Calculated properties

| formula | space group | system | method | result | measured |
|---|---|---|---|---|---|
| Ge5Si3 | Pm | - | DFT-r2SCAN | lattice constant a 6.487 angstrom; b 3.930 angstrom; c-axis length 6.795 angstrom; ρ 4.289 g cm⁻³; average nearest-neighbor distance 2.402 angstrom; ∠(a, c) of the conventional cell 90.01 degrees | - |
| SbBr3 | P-1 | at 2 GPa | rVV10 | lattice constant a 6.533 angstrom; b 6.833 angstrom; c-axis length 6.830 angstrom; ρ 4.843 g cm⁻³; average nearest-neighbor distance 2.837 angstrom; shortest Br–neighbor distance in the first coordination shell 2.833 angstrom | SbBr3 (phase not stated) at ambient pressure: density = 4.35 g/cm³ (298 K) |
| anatase HfO2 | - | at 12 GPa | DFT-r2SCAN | lattice constant a 3.932 angstrom; c-axis length 10.15 angstrom; ρ 8.909 g cm⁻³; average nearest-neighbor distance 2.017 angstrom; shortest Hf–neighbor distance in the first coordination shell 2.017 angstrom; longest Hf bond length in the first coordination shell 2.088 angstrom | HfO2 (phase not stated) at ambient pressure: density = 10.1 g/cm³ |
| ZrNbCN | P4/mmm | - | DFT-PBEsol | lattice constant a 3.176 angstrom; c-axis length 4.533 angstrom; ρ 7.634 g cm⁻³; average nearest-neighbor distance 2.245 angstrom | - |
| MgRuO4 | Pnc2 | - | DFT-r2SCAN | lattice constant a 5.031 angstrom; b 4.495 angstrom; c-axis length 5.566 angstrom; ρ 4.997 g cm⁻³; average nearest-neighbor distance 1.877 angstrom; shortest Mg–neighbor distance in the first coordination shell 2.016 angstrom | - |
| 1T-HfS2 | P-3m1 | at 4 GPa | r2SCAN+D3(BJ) | lattice constant a 3.565 angstrom; c-axis length 5.545 angstrom; ρ 6.599 g cm⁻³; average nearest-neighbor distance 2.513 angstrom; shortest S–neighbor distance in the first coordination shell 2.513 angstrom; longest S bond length in the first coordination shell 2.513 angstrom | HfS2 (P-3m1) at ambient pressure: a = 3.629 Å (single crystal, 290 K, single-crystal X-ray diffraction); HfS2 (hexagonal, P-3m1) at ambient pressure: density = 6.03 g/cm³ (theoretical density) |
| Mg4ZnCd3In4 | P-43m | - | DFT-r2SCAN | lattice constant a 6.614 angstrom; ρ 5.506 g cm⁻³; average nearest-neighbor distance 2.796 angstrom | - |
| GaAl2N3 | P3m1 | - | DFT-r2SCAN | lattice constant a 3.121 angstrom; c-axis length 7.647 angstrom; ρ 4.266 g cm⁻³; average nearest-neighbor distance 1.897 angstrom; shortest Ga–neighbor distance in the first coordination shell 1.930 angstrom; longest Ga bond length in the first coordination shell 1.960 angstrom | - |